Simulation summary

PBEsol gives HfGeO4 (space group Cmmm) an average volume per atom of 11.1 A^3/atom. In experiments on HfGeO4 (I41/a), the volume is 10.34 Å³/atom (diffraction). PBEsol gives triclinic ZnMg3S4 (space group P-1) (remark: doubtful: it relaxed to a cell whose proportions differ from the given one's by over 8%) an average volume per atom of 17.0 A^3/atom. SevenNet-0 (machine-learned potential) predicts that LaScYSbO6 (space group R3) has an average volume per atom of 15.1 A^3/atom. PBE predicts that monoclinic BiSb3PO4Cl (space group Cm) has an average volume per atom of 18.4 A^3/atom. PBEsol gives tetragonal CdZnSe2 (space group P-4m2) an average volume per atom of 25.0 A^3/atom. Stillinger-Weber (force field) predicts that trigonal Zn2SSe (space group P3m1) has an average volume per atom of 21.4 A^3/atom. MACE-MPA-0 (machine-learned potential) predicts that NaCl-type baria has an average volume per atom of 21.8 A^3/atom. PET-OMAD-S (machine-learned potential) predicts that Mg7Zn (space group P-6m2) has an average volume per atom of 21.0 A^3/atom. MACE-MPA-0 (machine-learned potential) predicts that orthorhombic Au2Pd2PtNi3 (space group Fmm2) has an average volume per atom of 14.6 A^3/atom. PET-MAD-S 1.6 (machine-learned potential) gives orthorhombic NbTaVC3 (space group Imm2) an average volume per atom of 10.5 A^3/atom. PBE predicts that tetragonal PbSnF4 (space group P4/mmm) has an average volume per atom of 17.2 A^3/atom. PBEsol predicts that hexagonal InMg5 (space group P-62m) has an average volume per atom of 22.3 A^3/atom. GFN1-xTB (tight binding) gives monoclinic SbGa2AlP4 (space group C2) an average volume per atom of 21.4 A^3/atom. PBEsol gives tetragonal Ga2NiPt (space group P4/mmm) an average volume per atom of 13.3 A^3/atom. MACE-MPA-0 (machine-learned potential) gives orthorhombic RuAsN (space group Pmn21) an average volume per atom of 12.9 A^3/atom. PBE predicts that wurtzite indium monoarsenide (space group P63mc) has an average volume per atom of 29.6 A^3/atom. Experimentally, InAs (F-43m) has a volume of 27.79 Å³/atom (diffraction).